Simulation summary

When orthorhombic ordered In0.5Ga0.5P(100) surface (Pmn21) (6.1 Å film) is calculated with HSE06@PBE, the calculated lowest direct band-gap energy E_dir is 2.192 eV. In experiments on bulk In0.5Ga0.5P (alloy, F-43m), the band gap is 1.9 eV (295 K). We ran r2SCAN on neutral V_Ta in orthorhombic tantalum monoboride (Cmcm) (28-atom cell) and found that its DOS near E_F (about ±0.4 eV) is 0.247 states/eV per atom.